Computed values

formula, symmetry, system, theory, remark, result, observed
ordered AlAs0.5P0.5, "P-4m2, No. 115", "Ge_{P}, 1 in 8", PBEsol, doubtful, substitutional energy 2.14 eV, -
molybdenum tin sulfide (Mo3SnS8), "P-6m2, No. 187", -, vdW-DF, -, DOS within ~0.4 eV of EF 0.085 states/eV per atom, -
hafnium vanadium nickel silicide (HfVNiSi2), "I-4m2, No. 119", "(100) surface plane, 3.7 Å film", PBEsol, -, calculated bandgap energy 0.00 eV, -
Ag2O, -, "(111) film, about 8 Å thick, with S for the outermost O", HSE06@PBE, -, calculated bandgap energy 2.12 eV, -
rock-salt LaP (001) surface, -, 15.1 Å film, PET-OMat-S (machine-learned potential), -, E_surf 0.59 J/m², -
SnPbGe2, Pmn21, "(100) surface, 8.8 Å film", SevenNet-l3i5 (machine-learned potential), -, E_surf 0.44 J/m², -
β-NaFeO2-type ZnGeN2, -, -, HSE06@PBE, -, calculated minimum direct energy gap 2.995 eV, "band gap 3.2 eV (powder, diffuse reflectance at room temperature)"
Bi2MnFeO6, R3, -, PET-OMat-S (machine-learned potential), -, mean atomic volume 12.9 Å³ per atom, -